{"compound": "IrI2Cl", "space_group": "C2/m", "method": "r2SCAN, of the electrons alone", "birefringence": 0.654, "refractive index": 2.413}
{"compound": "Th2GeN6Te", "space_group": "R-3", "method": "r2SCAN meta-GGA", "formation energy [eV per atom]": -0.55}
{"compound": "KSmHf2O6", "space_group": "Pmn21", "method": "r2SCAN meta-GGA", "formation energy [eV per atom]": -3.52}
{"compound": "MgBe2Cl6", "space_group": "C2", "method": "r2SCAN meta-GGA", "electronic permittivity": 2.80}
{"compound": "NaLaGeS4", "space_group": "P21/m", "method": "r2SCAN meta-GGA", "volume [Å³ per atom]": 24.6}
{"compound": "Li2CaGeO4", "space_group": "I-42m", "method": "r2SCAN meta-GGA", "density [g/cm³]": 3.65, "energy above competing phases [meV/atom]": -15, "cohesive energy [eV/atom]": 4.99}
{"compound": "CaIn2S4", "space_group": "I-4", "method": "r2SCAN meta-GGA", "computed band gap [eV]": 2.72, "observed": "CaIn2S4 (Fd-3m): optical gap = 2.03 eV (powder, direct, hydrothermal microspheres, UV-Vis DRS Tauc plot)"}
{"compound": "SnS", "space_group": "C2/m", "method": "HSE06+D3", "volume [Å³ per atom]": 23.0, "observed": "SnS (Pnma): volume = 24.54 Å³/atom (diffraction)"}
{"compound": "two-layer pseudowollastonite (CaSiO3)", "space_group": "C2/c", "method": "HSE06 hybrid DFT", "electronic permittivity": 2.61, "lowest optical vibration at Γ [cm⁻¹]": 70, "highest vibration at Γ, with the longitudinal shift [cm⁻¹]": 1178}
{"compound": "NbTeCl3", "space_group": "C2", "method": "HSE06 hybrid DFT", "computed band gap [eV]": 1.83}
{"compound": "Ag2TeBr6", "space_group": "C2/m", "method": "r2SCAN+rVV10", "volume [Å³ per atom]": 29.3}
{"compound": "Pt4ZnAlSi", "space_group": "P4/mmm", "method": "a learned potential, on a structure that the potential relaxed and DFT didn't", "volume by a learned potential, on a structure that it relaxed and DFT didn't [Å³ per atom]": 14.50, "formation energy by a learned potential, on a structure that it relaxed and DFT didn't [eV per atom]": -0.737, "energy above rivals by a learned potential, on a structure that it relaxed and DFT didn't [meV per atom]": 34}
{"compound": "AgScS2", "space_group": "R-3m", "method": "r2SCAN meta-GGA", "static dielectric constant": 29.4}
{"compound": "SrAg2Br4", "space_group": "I4/mmm", "method": "r2SCAN meta-GGA", "density [g/cm³]": 5.04, "energy above competing phases [meV/atom]": 49}
{"compound": "LuTe2", "space_group": "P4/nmm", "method": "r2SCAN+rVV10", "volume [Å³ per atom]": 27.8}
{"compound": "Ba4ZrO6", "space_group": "R-3c", "system": "temperature: 300", "method": "Boltzmann equation in r2SCAN", "mean lattice thermal conductivity in r2SCAN at 300 K [W/(m K)]": 2.04, "lattice thermal conductivity in its worst direction at 300 K by the Boltzmann equation in r2SCAN [W/(m K)]": 1.75, "ratio of the best direction's lattice thermal conductivity to the worst's at 300 K by the Boltzmann equation in r2SCAN": 1.50, "mean width of the phonons, as a share of their frequency, at 300 K by the Boltzmann equation in r2SCAN [%]": 3.3, "share of the lattice thermal conductivity that is tunnelling between modes at 300 K by the Boltzmann equation in r2SCAN [%]": 19}